Simulation summary

Formula	Symmetry	System	Functional	Remark	Volume [Å³ per atom]	experiment
Ag2CuTiSe4	I-4	-	DFT-PBEsol	-	23.6	-
Ag2TeCl6	R-3	R-3 ordering, 33% unlike pairs	r2SCAN+D3(BJ)	doubtful: a label or description may not fit the structure that was computed	24.8	-
PdOF3	C2/m	-	rVV10	-	13.5	-
CuTlSe2	P-4m2	-	DFT-PBEsol	-	25.2	CuTlSe2 (I-42d): volume 24.81 Å³/atom (diffraction)
IrCu11	P-62m	+1.5% biaxial strain in the (11-20) plane	PET-OMat-S (machine-learned potential)	-	12.3	-
LaCoZn6	P4/mmm	-	DFT-HSE06	not the ground state	18.8	-
KInTe	Cmcm	-	DFT-r2SCAN	-	36.9	-
Nb2SnTe6	C2/m	-	r2SCAN+D3(BJ)	-	26.7	-
SrCuSeF	P4/nmm	+1.5% biaxial strain in the (001) plane	DFT-PBEsol	-	17.9	unstrained SrCuSeF (P4/nmm): volume 18.25 Å³/atom (diffraction)
Ag3BiSe4	Amm2	-	DFT-PBEsol	-	25.3	-
calcium ferrite-type CaAl2O4	Pnma	-	DFT-r2SCAN	-	9.4	CaAl2O4 (P21/c): volume 12.76 Å³/atom (diffraction)
Hf3TaCu4	P4/mmm	-	DFT-PBEsol	-	15.8	-